First-principles data

| compound | symmetry | case | method | remark | result | expt. |
|---|---|---|---|---|---|---|
| Ca₄GeS₅ | I4 | (100) facet, 4.4 Å thick film | HLE16 | - | computed electronic band gap 1.89 eV | - |
| M-YNbO₄ | - | - | HSE06 | - | computed largest Eg near the Fermi energy 5.240 eV; computed energy gap between occupied and unoccupied states 5.240 eV | band gap 4.1 eV (powder, absorption edge and luminescence excitation) |
| cubic inverse perovskite Ca₃SiO | - | Bi on the Si site (Bi_Si), site fraction 1/7 | r2SCAN | - | energy of substitution -0.74 eV | - |
| Ru₃Ni₂Al₅ | P2/m | - | PBEsol | - | E_form -0.71 eV per atom | - |
| ZrTi₂Mo | P4/mmm | W on the Ti site (W_Ti), site fraction 1/16 | r²SCAN+D3(BJ) | - | density of electronic states g(E) within roughly 0.4 eV on either side of the Fermi level 1.272 states/eV per atom | - |
| Fe3C | R-3c | N substituting for C, 1 in 8 | mTASK | - | density of electronic states g(E) within roughly 0.4 eV on either side of the Fermi level 0.515 states/eV per atom; spin polarization ratio near the Fermi energy -49.14 %; total spin magnetic moment of the cell 56.87 μ_B; maximum atom-resolved spin moment 2.489 μ_B | - |
| Pd4Al | P213 | (001) surface, 6.6 Å film | HISS | - | density of electronic states g(E) within roughly 0.2 eV on either side of the Fermi level 0.261 states/eV per atom | - |
| Ca₄Pd₂N | I4/mmm | (100) facet, 11.7 Å thick film | PET-OMat-S (machine-learned potential) | - | surface energy γ 0.53 J m-2 | - |
| FeAs₄ | C2/m | (001) facet, 9.3 Å thick film | r2SCAN | doubtful: it includes the strain energy of another functional's geometry | surface energy γ 1.34 J m-2 | - |
| V₅Mn₆Ga | C2/m | Sn on the vanadium site (Sn_V) (site 2 of 3), site fraction 1/10 | r2SCAN | doubtful | density of electronic states g(E) within roughly 0.4 eV on either side of the Fermi level 0.449 states/eV per atom; spin polarization ratio near the Fermi energy 15.25 %; total spin magnetic moment of the cell 15.05 μ_B; maximum atom-resolved spin moment 3.283 μ_B | - |
| Sr₂NiCu₃Si₂ | P3m1 | (112̄0) facet, 8.1 Å thick film | HSE06 | - | E_vac − EF 3.29 eV | - |
| Ca2PdIn | P4/mmm | - | HSE06 | - | density of electronic states g(E) within roughly 0.4 eV on either side of the Fermi level 0.431 states/eV per atom | - |
| K₃BP₂ | C2/c | (110) facet, 18.5 Å thick film | HSE06 | - | average nearest-neighbor distance 2.449 Å; film thickness measured between the outermost atomic centers 16.89 Å; shortest interatomic distance 1.762 Å | - |
| Cs₂IrPdO₆ | P3̄m1 | neutral O vacancy defect (Vac_O), 30-atom host supercell | PBEsol | not the ground state | total spin magnetic moment of the cell 5 μ_B; maximum atom-resolved spin moment 1.101 μ_B | - |
| Co5Ni2Ga | Amm2 | neutral Co-on-Ni antisite (site 1 of 2), 32-atom cell | WC | - | density of electronic states g(E) within roughly 0.4 eV on either side of the Fermi level 1.073 states/eV per atom; spin polarization ratio near the Fermi energy -58.34 %; total spin magnetic moment of the cell 35.35 μ_B; maximum atom-resolved spin moment 1.666 μ_B | - |
| NaAgGaBO₄ | I4̄ | - | TASK | - | electron effective mass m* 0.41 mₑ | - |
| alpha-GaBr2 | Pnna | (001) surface, 15.0 Å film | HSE06 | - | E_vac − E_VBM 7.28 eV | - |
| petedunnite (CaZnSi₂O₆) | C2/c | Ge on the Si site (Ge_Si), site fraction 1/8 | r2SCAN | - | lattice parameter along the a axis 9.863 Å; b lattice parameter 8.954 Å; lattice parameter c 5.281 Å; average distance from the impurity site to the 4 nearest atoms 1.756 Å; relative change in mean atomic volume 1.017 % | - |
| InSbTe₂ | R3m | (112̄0) facet, 8.6 Å thick film | HSE06 | - | E_vac − E_VBM 4.62 eV | - |
| Ac₄Cu₄O₄SeS₃ | I4mm | - | HSE06 | - | computed electronic band gap 2.69 eV | - |
| ScNi₂Ge₃ | I4/mmm | - | r2SCAN | - | density of electronic states g(E) within roughly 0.4 eV on either side of the Fermi level 0.487 states/eV per atom | - |
| PdGeS | Pca2₁ | neutral S antisite on the Pd site (S_Pd), 24 atoms per supercell, pure elements as reference | PBEsol | - | energy of formation 1.34 eV | - |
| YScCTe | P6₃mc | (112̄0) facet, 5.5 Å thick film | PBEsol | - | surface energy γ 1.24 J m-2 | - |
| YInSnBr₆ | P312 | neutral Br vacancy defect (Vac_Br), 27-atom host supercell | PBEsol | - | total spin magnetic moment of the cell 1 μ_B; maximum atom-resolved spin moment 0.274 μ_B | - |
| TiCrMnAl | F4̄3m | (110) facet, 4.2 Å thick film | rMS-RPBEl | doubtful: it includes the strain energy of another functional's geometry | surface energy γ 1.99 J m-2 | - |
| Ca3FeN3 | Cmcm | (001) surface, 9.9 Å film | r2SCAN | doubtful: it includes the strain energy of another functional's geometry | surface energy γ 0.90 J m-2 | - |
| Nb₂C | P3̄m1 | Mn on the Nb site (Mn_Nb), site fraction 1/18 | LDA | doubtful | total spin magnetic moment of the cell 1.474 μ_B | - |
| Sc₃HfPd₄ | R3̄m | (112̄0) facet, 6.9 Å thick film | r2SCAN | - | surface energy γ 1.33 J m-2 | - |
| Cs2NaYCl6 | Fm-3m | Se substituting for Cl, 1 in 24 | PBEsol | - | total spin magnetic moment of the cell 1 μ_B; maximum atom-resolved spin moment 0.622 μ_B | - |
| CsNaPbF₆ | P312 | - | PBEsol | - | E_form -2.40 eV per atom | - |
| LaY3Po4 | Pm-3m | - | PBEsol | - | density of electronic states g(E) within roughly 0.4 eV on either side of the Fermi level 0.685 states/eV per atom; largest normal-mode wavenumber at the simulation cell's Brillouin-zone center 156.8 cm^-1 | - |
| IrAl3 | Cmcm | - | HSE06 | doubtful: it includes the strain energy of another functional's geometry | E_form -0.77 eV per atom | - |